{"compound": "orthorhombic AgAlF5K", "space_group": "Pmmm", "system": "shear strain of +2.25% between the [001] and [100] directions", "method": "r2SCANh", "calculated band gap [eV]": 4.8}
{"compound": "alpha-GeSe", "space_group": "Pnma", "system": "(100) biaxial strain, ε = +2%", "method": "DFT (LDA)", "calculated Eg^dir [eV]": 0.579, "lab value": "unstrained GeSe (Pnma): smallest direct gap 1.15 eV (single crystal, room-temperature absorption)"}
{"compound": "orthorhombic Si4TiW", "space_group": "Amm2", "system": "-1% axial strain in the [100] direction", "method": "DFT-PBEsol", "cell length a [Å]": 3.834, "b [Å]": 3.362, "unit-cell edge length c [Å]": 12.80, "calculated density [g/cc]": 6.924, "mean nearest-neighbor separation [Å]": 2.545, "minimum first-shell distance around Ti [Å]": 2.601}
{"compound": "orthorhombic Cd7HgSe6Te2", "space_group": "Amm2", "method": "HSE06@PBE", "calculated band gap [eV]": 1.0}
{"compound": "Hf2Pt2Se3S5", "system": "sheet, +3% biaxial strain in its plane", "method": "HSE06@PBE", "calculated Eg^dir [eV]": 2.200}
{"compound": "tetragonal B2LiNaO4", "space_group": "I-4", "system": "-3.6% axial strain in the [110] direction", "method": "DFT-PBE", "strain-induced change in total energy [meV/atom]": 6.199, "σ (uniaxial, tension positive) [GPa]": -6.381}
{"compound": "orthorhombic Cu3Ni3Sn2", "space_group": "Pmm2", "system": "(001) biaxial strain, ε = +1%", "method": "DFT-PBEsol", "V/N [Å^3/atom]": 13}
{"compound": "tetragonal GeSb2Te4", "space_group": "I-4m2", "method": "MACE-MPA-0 (machine-learned potential)", "V/N [Å^3/atom]": 32}
{"compound": "CdZnSSe", "space_group": "Cm", "system": "-1.5% biaxial strain in the (010) plane", "method": "PET-MAD-S 1.6+D3(BJ) (machine-learned potential)", "strain-induced change in total energy [meV/atom]": 3.465, "half-trace of the in-plane stress tensor (compression negative) [GPa]": -1.504}
{"compound": "monoclinic AlInN4Sc2", "space_group": "P2/m", "method": "DFT (LDA)", "formation energy [eV atom⁻¹]": -1.5}
{"compound": "tetragonal Ge2In2Li", "space_group": "I41/amd", "method": "PET-OMAD-S (machine-learned potential)", "remark": "without LO-TO splitting", "highest optical phonon frequency at Γ [cm-1]": 307}
{"compound": "Ti2SiGe", "space_group": "C2/m", "system": "+2.4% biaxial strain in the (001) plane", "method": "DFT-PBE", "maximum distance from Ti to its first-shell neighbors [Å]": 3.165, "strain perpendicular to the (001) plane [%]": -2.271}
{"compound": "trigonal S2Sc2Se", "space_group": "P-3m1", "method": "PBE+D3(BJ)", "shear modulus (VRH average) [GPa]": 4.90, "Young's modulus (Voigt–Reuss–Hill average) [GPa]": 13.90, "elastic stiffness constant C11 [GPa]": 52.63, "elastic stiffness constant C12 [GPa]": 29.04, "elastic stiffness constant C13 [GPa]": 14.14}
{"compound": "rhombohedral Sb2SeTe2", "space_group": "R3m", "method": "PET-OMat-S+D3(BJ) (machine-learned potential)", "V/N [Å^3/atom]": 30, "lab value": "Sb2SeTe2 (R-3m): volume 30.32 Å³/atom (302 K, diffraction)"}
{"compound": "rhombohedral ordered In0.2Ga0.8As", "space_group": "R3m", "method": "GFN1-xTB (tight binding)", "V/N [Å^3/atom]": 24}
{"compound": "NaMnZn2F7", "space_group": "Imma", "method": "DFT-r2SCAN", "magnetic moment per atom [μ_B/atom]": 0.0}